Computed values

[HSE06] CdNiC2O6 (space group R-3), -1% biaxial strain in the (0001) plane: volume = 10.2 Å³/atom
[r2SCAN] PdCo8 (space group I4/mmm), +3% biaxial strain in the (001) plane, other dimensions held: net magnetization = 1.73 Bohr magnetons per atom
[MS1] β-HgS (space group F-43m): volume = 26.2 Å³/atom; vs experiment: volume 25.05 Å³/atom (diffraction)
[r2SCAN] Si2Ge3C (space group Imm2): volume = 17.9 Å³/atom